DFT results

TiSn3S8 (R-3m, no. 166), biaxially strained by +0.75% in the (0001) plane / PBEsol / volume 22.5 Å³/atom
Sr8VPt3O16 (I-4, no. 82) / PBE+U / volume 14.3 Å³/atom
ordered LiNb0.5Ta0.5O3 (R3, no. 146) / LDA / volume 10.6 Å³/atom
YReFe11 (Imm2, no. 44) / PBE / volume 12.9 Å³/atom
NaScRu2O6 (I-42m, no. 121) / PBEsol / volume 10.9 Å³/atom
InGa2PAs2 (P3m1) / CHGNet 0.3.0 (machine-learned potential) / volume 24.4 Å³/atom
scandium tantalate (Cmc21, no. 36), at a pressure of 6 GPa / PBEsol / volume 12.0 Å³/atom
KI (Fm-3m) / SCAN / volume 44.0 Å³/atom [lab value: volume 43.78 Å³/atom (diffraction)]
Y2AuAgSb4 (P-4m2) / PBEsol / volume 23.3 Å³/atom
YSc2InN4 (I4/mmm, no. 139) / r2SCAN+D3(BJ) / volume 12.5 Å³/atom
Ga4P2AsSb (Pmm2), -2% biaxial strain in the (100) plane / PBE / volume 23.0 Å³/atom
cubic perovskite strontium zirconate / SCAN / volume 14.2 Å³/atom [lab value: SrZrO3 (Pnma): volume 13.79 Å³/atom (diffraction)]
Ga6P4SbAs (Pm) / PBEsol / volume 21.8 Å³/atom
InPbSi (P63/mmc) / r2SCAN / volume 24.7 Å³/atom
tetranickel nitride (P-43m, no. 215) / PBEsol / volume 10.3 Å³/atom
Ti3WSi8 (Amm2, no. 38), ε_[100] = +1%, uniaxial / PBE / volume 14.3 Å³/atom
rutile HfO2 (P42/mnm) / r2SCAN / volume 12.4 Å³/atom [lab value: HfO2 (P21/c): volume 11.53 Å³/atom (diffraction)]
Mg2Hg4S3Se3 (P3m1, no. 156) / r2SCAN / volume 26.7 Å³/atom
ScAl2BSb4 (P3m1) / PBE / volume 28.5 Å³/atom
Ga2AlPSb2 (Imm2, no. 44) / LDA / volume 25.0 Å³/atom
KNiP3O9 (R3, no. 146) / PBE / volume 15.2 Å³/atom [lab value: volume 14.58 Å³/atom (diffraction)]
MoVS4 (P-6m2, no. 187), at a pressure of 2 GPa / vdW-DF-cx / volume 16.6 Å³/atom
yttrium chloride (Pm-3m, no. 221) / PBE / volume 36.7 Å³/atom [lab value: YCl3 (C2/m): volume 31.05 Å³/atom (diffraction)]
zinc-blende mercury sulfide / PW91 / volume 27.1 Å³/atom [lab value: volume 25.05 Å³/atom (diffraction)]